Calculated properties

We ran DFT-PBEsol on Hf3CN (R3m) and found that its intraband plasma frequency ωp (isotropic average) is 3.129 eV, its bare in-plane plasma frequency ωp,ab is 3.271 eV, its intraband plasma frequency ωp (E ∥ c) is 2.825 eV, its product of resistivity and electron mean free path, averaged over directions is 14.66 10⁻¹⁶ Ω m², its basal-plane ρλ is 13.57 10⁻¹⁶ Ω m² and its ρλ along the c-axis is 17.44 10⁻¹⁶ Ω m².

When HgGaAlTeS2Se (P1) is calculated with DFT-PBEsol, the compression modulus is 38 GPa.

We ran DFT-HSE06 on Ag4InSn3Sb4 (Pm) and found that its computed band-gap energy is 0.00 eV.

When Ca6Se3TeS2 (C2/m) is calculated with DFT (LDA) (remark: doubtful: it includes the strain energy of another functional's geometry), the formation energy per atom is -2.07 eV per atom.

When CsKAg2O4 (C2) is calculated with DFT-HSE06, the formation energy per atom is -0.52 eV per atom.

When InAsO4 (I41/amd) is calculated with DFT-r2SCAN, the elastic stiffness constant C13 is 122.6 GPa, the elastic stiffness constant C33 is 368.5 GPa, the elastic stiffness constant C44 is 67.63 GPa, the polycrystalline Poisson's ratio ν (Hill average) is 0.322, the polycrystalline P-wave velocity is 6.390 km s⁻¹ and the S-wave velocity of the polycrystalline material is 3.276 km s⁻¹.

We ran DFT-PBEsol on Ti2Mo2Cu (I4/mmm) and found that its elastic stiffness constant C33 is 240.7 GPa, its elastic stiffness constant C44 is 74.40 GPa, its intraband plasma frequency ωp (isotropic average) is 4.417 eV, its bare in-plane plasma frequency ωp,ab is 4.926 eV, its product of resistivity and electron mean free path, averaged over directions is 9.033 10⁻¹⁶ Ω m² and its basal-plane ρλ is 7.351 10⁻¹⁶ Ω m².

When ordered Sr0.25Ca0.75O2 (P2) is calculated with MS2, the mh* (harmonic average over directions) is 1.518 m₀.

We ran PET-MAD-S 1.6 (machine-learned potential) on NaIrTe2 (R3m) and found that its VRH shear modulus G is 14.37 GPa, its E_VRH is 39.30 GPa, its elastic stiffness constant C11 is 99.81 GPa, its elastic stiffness constant C12 is 39.58 GPa, its elastic stiffness constant C13 is 30.73 GPa and its elastic stiffness constant C33 is 60.39 GPa.

When CsPbInCl6 (P312) is calculated with DFT-HSE06, the computed band-gap energy is 4.58 eV.

When Fr6H2BrCl3 (Cm) (+1.5% biaxial strain in the (100) plane) is calculated with DFT-r2SCAN, the energy relative to the unstrained structure is 0.688 meV per atom and the mean in-plane stress (negative in compression) is 0.174 GPa.

When HfSn2Te6 (P-3m1) (biaxially strained by +2% in the (0001) plane) is calculated with optB88-vdW (remark: without LO-TO splitting), the highest Γ-point phonon frequency is 161 cm-1.

We ran DFT (LDA) on silicon carbide (P-6m2) (-2% [0001] uniaxial strain) and found that its energy relative to the unstrained structure is 1.224 meV per atom and its tension-positive uniaxial stress is -0.768 GPa.

We ran PET-OMat-S (machine-learned potential) on Mn3Pt (R-3m) and found that its atomic volume is 13.1 Å^3/atom. As measured, Mn3Pt (Pm-3m) has a volume of 14.08 Å³/atom (diffraction).

We ran revTPSS on BaScAl (P4/nmm) and found that its atomic volume is 32.3 Å^3/atom.

We ran DFT-PBEsol on Ca2Au3Si (R-3m) (remark: without LO-TO splitting) and found that its highest Γ-point phonon frequency is 251 cm-1.